Calculated properties

Task: estimate the HSE result for GaIn2N3 in P-3m1.
Answer: calculated E_g^dir 1.684 eV

Q: What does HSEsol give for stannite SnHgCu2Te4?
A: The calculated E_g^dir is 0.283 eV.

Task: estimate the HSE result for BaMgBO3F in P-6.
Answer: calculated E_g^dir 6.901 eV

Task: estimate the LMBJ result for ordered Ge0.25Si0.75 in I-42d (-1.5% uniaxial strain along [100]).
Answer: calculated E_g^dir 1.209 eV

Q: What does HSE give for In2K3I5 in I4/mmm?
A: The calculated E_g^dir is 2.345 eV.

Task: estimate the HSE result for GaBAs2 in R3m (+0.5% biaxial strain in the (10-10) plane).
Answer: calculated E_g^dir 1.053 eV

Experimentally, Al0.5In0.5P (alloy, F-43m) has a smallest direct gap of 2.69 eV (film, 5 K).
Task: estimate the HSE result for InAlP2 in P3m1 (at 1 GPa).
Answer: calculated E_g^dir 2.517 eV

Q: What does DFT-LDA give for ScSbF6 in C2/m?
A: The calculated E_g^dir is 4.256 eV.